Calculated properties

HSE06+D3(BJ) run on Bi3 Sb1 Se6 [R3m, no. 160] finished: lowest optical phonon at the zone centre (negative if imaginary) = 21.28 cm⁻¹
MS-B86bl run on In1 Li1 Nb1 Rh1 [F4̄3m, no. 216] finished: mean electron mass = 0.33 electron masses
PET-OMat-S (machine-learned potential) run on Al1 Co2 Ni1 [P4/mmm, no. 123], uniaxial [110] strain of -3% finished: volume = 11.2 Å³ per atom
BEEF-vdW run on ZrAuCuIn [F-43m] finished: lowest optical phonon at the zone centre (negative if imaginary) = 103.8 cm⁻¹
HSEsol run on HfZrNbN2 [R3m] finished: volume = 13.1 Å³ per atom
TPSS run on Cd1 N2 Si1 [I4̄2d, no. 122] finished: theoretical band gap = 1.71 eV
PBEsol run on stannite Cu₂CdGeSe₄ (remark: without LO-TO splitting) finished: top optical phonon = 260 cm⁻¹ [expt.: Cu2CdGeSe4 (Pmn21): highest zone-centre phonon = 277 cm⁻¹ (powder, 295 K, micro-Raman)]
HSE12 run on SrPbF4 [R-3m], on the lattice of SrCaF4 finished: theoretical smallest direct gap = 6.599 eV
GAM run on stannite Cu₂HgSnSe₄ [I4̄2m, no. 121], under +4.5% shear between [001] and [110] (remark: without LO-TO splitting) finished: top optical phonon = 204 cm⁻¹
MACE-MPA-0 (machine-learned potential) run on Cd1 Mg1 Se4 Zn2 [R3m, no. 160] finished: energy of formation = -0.82 eV per atom
r²SCAN run on beta-BeO, +2% biaxial strain parallel to (110), zero out-of-plane strain finished: mean distance to the nearest neighbour = 1.640 Å, shortest distance from O to its first shell of neighbours = 1.635 Å, longest distance from O to its first shell of neighbours = 1.694 Å
optB88-vdW run on Ca2 O1 S1 [R3̄m, no. 166] finished: mean electron mass = 0.49 electron masses
B3PW91 run on In6 N1 P5 [Pmm2, no. 25] finished: theoretical band gap = 0.74 eV
r²SCAN run on Ta2ZrC3 [Immm] finished: volume = 11.7 Å³ per atom
HSE06 run on Pt1 S2 Se2 Ti1 [C2/m, no. 12], in the unit cell of SnPtS₂Se₂ finished: theoretical smallest direct gap = 1.056 eV
WC run on ordered Mg₀.₅Hg₀.₅O [R3̄m, no. 166] finished: hole mass (harmonic mean over directions) = 1.304 m_e
PBEsol run on Mg4 O3 Se1 [Pm3̄m, no. 221] finished: hole mass (harmonic mean over directions) = 0.618 m_e, shear modulus (Hill average) = 78.53 GPa, Young's modulus (Hill average) = 190.2 GPa, highest zone-centre vibration of the computed cell = 559.4 cm⁻¹, Poisson's ratio (Hill average) = 0.211, longitudinal speed of sound in a polycrystal = 7.605 km/s
GW (G0W0@r2SCAN) run on ordered Cd₀.₂₅Zn₀.₇₅S [R3m, no. 160] finished: theoretical smallest direct gap = 2.809 eV [expt.: Cd0.25Zn0.75S (alloy, P63mc): band gap = 3.2 eV (film, optical absorption)]
HSE06 run on Co1 Ga1 Mn2 [F4̄3m, no. 216], +3.6% biaxial strain parallel to (001), zero out-of-plane strain (remark: doubtful; without LO-TO splitting) finished: top optical phonon = 223 cm⁻¹
r²SCAN run on tetragonal scheelite BiVO4 [I41/a], +2% uniaxial strain along [001], other dimensions held finished: theoretical band gap = 2.50 eV
PBEsol run on ordered Ga₀.₅Al₀.₅N [R3m, no. 160] finished: volume = 10.9 Å³ per atom
PET-OMat-S (machine-learned potential) run on Cu2 O4 Zn1 [I4₁/amd, no. 141] finished: volume = 11.6 Å³ per atom
MACE-MPA-0 (machine-learned potential) run on KNO₃-III finished: volume = 16.7 Å³ per atom [expt.: volume = 15.92 Å³/atom (diffraction)]
HSE06 run on In1 Zn2 Zr1 [I4̄m2, no. 119] finished: energy of formation = -0.09 eV per atom